{"formula": "hexagonal MgCuAs", "sg": "P6_3mc, #186", "xc": "HSE06", "remark": "doubtful", "theoretical bandgap [eV]": 0.60}
{"formula": "rhombohedral Al2CuLiO4", "sg": "R-3m, #166", "case": "1 + 1 superlattice", "xc": "AM05", "theoretical bandgap [eV]": 1.95}
{"formula": "tetragonal CdSiN2", "sg": "I-42d, #122", "case": "+2.4% biaxial strain in the (001) plane", "xc": "optB88-vdW", "theoretical bandgap [eV]": 1.67}
{"formula": "orthorhombic Sc4Sb2AsTe", "sg": "Cmmm, #65", "xc": "HSE06", "theoretical bandgap [eV]": 0.00}
{"formula": "monoclinic Sn4HgCd3S4", "sg": "Cm, #8", "case": "+2% uniaxial strain along [001], other dimensions held", "xc": "PBEsol", "theoretical bandgap [eV]": 0.00}
{"formula": "zincblende AlN", "case": "+3% biaxial strain in the (001) plane", "xc": "mBEEF", "theoretical bandgap [eV]": 3.80, "observed": "unstrained AlN (zinc blende, F-43m): band gap = 5.34 eV (indirect)"}
{"formula": "monoclinic GaInAl2Te2SeS", "sg": "Cm, #8", "xc": "HSE06+D3(BJ)", "theoretical bandgap [eV]": 1.61}
{"formula": "rhombohedral Sc2CuO", "sg": "R3m, #160", "case": "-3% biaxial strain in the (0001) plane", "xc": "HSE06", "theoretical bandgap [eV]": 0.00}
{"formula": "tetragonal ZnPb6Te7", "sg": "I4/mmm, #139", "xc": "HSE06", "theoretical bandgap [eV]": 0.91}
{"formula": "hexagonal CuRu5", "sg": "P-62m, #189", "case": "on the lattice of Ru5Pt", "xc": "HSE06", "theoretical bandgap [eV]": 0.00}
{"formula": "monoclinic InSbSeTe2", "sg": "C2/m, #12", "case": "+3% uniaxial strain along [010], other dimensions held", "xc": "HSE06+D3(BJ)", "theoretical bandgap [eV]": 0.20}
{"formula": "Ag4In3GaO8", "sg": "P-3m1", "xc": "PBE0-1/3", "theoretical bandgap [eV]": 3.11}
{"formula": "tetragonal ZnCN2", "sg": "I-42d, #122", "xc": "HSE06", "theoretical bandgap [eV]": 4.85, "observed": "band gap = 4.32 eV (indirect gap)"}
{"formula": "tetragonal Al2Sr3O6", "sg": "I4/mmm, #139", "case": "+1.6% biaxial strain in the (001) plane, other dimensions held", "xc": "mBJ", "theoretical bandgap [eV]": 3.96, "observed": "unstrained Al2Sr3O6 (Pa-3): band gap = 6.3 eV"}
{"formula": "orthorhombic Co2Ru2YLaB4", "sg": "C222, #21", "case": "+0.75% uniaxial strain along [100]", "xc": "r2SCAN", "theoretical bandgap [eV]": 0.00}
{"formula": "orthorhombic Au2Fr2SeS", "sg": "Amm2, #38", "xc": "r2SCAN+rVV10", "theoretical bandgap [eV]": 1.95}
{"formula": "trigonal TaTiS3Se", "sg": "P3m1, #156", "xc": "HSE06", "theoretical bandgap [eV]": 0.00}
{"formula": "orthorhombic NbSi", "sg": "Cmcm, #63", "case": "on the lattice of ZrSi", "xc": "N12-SX", "theoretical bandgap [eV]": 0.00}
{"formula": "orthorhombic GeSiO4", "sg": "Cmmm, #65", "case": "+2% biaxial strain in the (001) plane, other dimensions held", "xc": "HSE06", "theoretical bandgap [eV]": 4.78}
{"formula": "trigonal Al5GaN6", "sg": "P31m, #157", "xc": "r2SCAN", "theoretical bandgap [eV]": 4.40}
{"formula": "triclinic ZrCaSiGeO7", "sg": "P1, #1", "xc": "r2SCAN", "theoretical bandgap [eV]": 5.29}
{"formula": "trigonal Al2GaAs3", "sg": "P3m1, #156", "case": "-2% biaxial strain in the (10-10) plane", "xc": "HSE06", "theoretical bandgap [eV]": 1.87}
{"formula": "stannite-type HgCu2SiTe4", "case": "+1.6% uniaxial strain along [100], other dimensions held", "xc": "TASK", "theoretical bandgap [eV]": 0.41}
{"formula": "monoclinic Al2Ca6C", "sg": "C2/m, #12", "xc": "r2SCAN", "theoretical bandgap [eV]": 0.00}